Simulation summary

1. tetragonal zircon bismuth vanadate: DFT-PBEsol frequency of the lowest Γ-point optical mode (negative values denote imaginary frequencies) 71.01 cm^-1, Tr(κ<sub>L</sub>)/3 at room temperature 2.529 W m⁻¹ K⁻¹, 300 K lattice thermal conductivity (LTC) transverse to the c axis 2.203 W m⁻¹ K⁻¹, c-axis lattice thermal conductivity at room temperature 3.182 W m⁻¹ K⁻¹, average lattice thermal conductivity of the isotopically pure crystal at room temperature 2.530 W m⁻¹ K⁻¹; vs measured: BiVO4 (C2/c): thermal conductivity = 1.74 W/(m K) (polycrystal, 96% dense, 295 K, laser flash diffusivity with DSC heat capacity)
2. MgScZr<sub>4</sub> (Cmmm, orthorhombic): DFT-r2SCAN frequency of the lowest Γ-point optical mode (negative values denote imaginary frequencies) 65.32 cm^-1